{"compound": "AgCdGaTe2Se", "space_group": "Cc", "system": "-1.5% biaxial strain in the (100) plane", "method": "DFT-HSE06", "lattice constant a [Å]": 7.797, "lattice constant b [Å]": 12.90, "lattice constant c [Å]": 7.584, "density [g/cm³]": 5.804, "mean distance to the nearest neighbour [Å]": 2.560, "shortest distance from Cd to its first shell of neighbours [Å]": 2.656}
{"compound": "monoclinic PdCuLi2K2S4", "space_group": "Cm", "method": "DFT-HSE06", "remark": "doubtful: it includes the strain energy of another functional's geometry", "formation energy [eV/atom]": -0.91}
{"compound": "monoclinic TaBa3Se6", "space_group": "C2/m", "method": "DFT-r2SCAN", "formation energy [eV/atom]": -1.59}
{"compound": "trigonal BTe", "space_group": "P-3m1", "method": "r2SCAN+D3(BJ)", "computed smallest direct gap [eV]": 2.808}
{"compound": "NaAs4N3O6", "space_group": "P6/mmm", "method": "rev-vdW-DF2", "median energy of the optical transitions [eV]": 6.711, "hole mass (harmonic mean over directions) [m_e]": 2.158}
{"compound": "In4PbGe3Te4", "space_group": "Pm", "system": "+0.75% biaxial strain in the (001) plane", "method": "r2SCAN+rVV10", "volume [Å³/atom]": 33.0}
{"compound": "AlN", "space_group": "Fm-3m", "measured": "AlN (P63mc): volume = 10.43 Å³/atom (diffraction)", "method": "HSE12", "volume [Å³/atom]": 8.1}
{"compound": "tetragonal CClN", "space_group": "I4mm", "method": "HSE06+D3", "lattice constant a [Å]": 5.118, "lattice constant c [Å]": 5.654, "density [g/cm³]": 1.378, "mean distance to the nearest neighbour [Å]": 1.306}
{"compound": "monoclinic ordered Cu2Sn0.5Ge0.5Te3", "space_group": "Cm", "system": "uniaxial strain ε = -1% along [010]", "method": "BEEF-vdW", "computed band gap [eV]": 0.00}
{"compound": "Y2Fe2In", "space_group": "Cmmm", "system": "-0.8% biaxial strain in the (010) plane", "method": "DFT-r2SCAN", "volume [Å³/atom]": 20.6}
{"compound": "SrCa4MgS6", "space_group": "C2/m", "method": "DSH", "onset of strong absorption (10 per μm) [eV]": 5.119, "reflectance at 589 nm [%]": 12.96, "refractive index at 589 nm": 2.125, "extinction coefficient at 589 nm": 0.000, "refractive index at 193 nm": 2.667, "extinction coefficient at 193 nm": 0.971}
{"compound": "ZrIr2SiGe", "space_group": "I4mm", "system": "on the lattice of ZrNi2SiGe", "method": "DFT-PBEsol", "density of states within about 0.4 eV of the Fermi level [states/eV per atom]": 0.328}
{"compound": "Ta5Ni", "space_group": "P4/mmm", "method": "TASK", "density of states within about 0.2 eV of the Fermi level [states/eV per atom]": 1.061}
{"compound": "monoclinic Sn3Zn3Se5Te", "space_group": "C2/m", "method": "DFT-r2SCAN", "volume [Å³/atom]": 23.9}
{"compound": "Zr4NiGaN2", "space_group": "P-6m2", "system": "+1.5% biaxial strain in the (0001) plane, other dimensions held", "method": "DFT-PBEsol", "density of states within about 0.2 eV of the Fermi level [states/eV per atom]": 0.704, "energy relative to the unstrained cell [meV/atom]": 7.752, "mean in-plane stress, positive in tension [GPa]": 5.330}
{"compound": "monoclinic ordered Ga2.5Al0.5NAs2", "space_group": "Cm", "system": "ε = +3% along [001], all other strain components zero", "method": "DFT-HSE06", "density of states within about 0.4 eV of the Fermi level [states/eV per atom]": 0.020}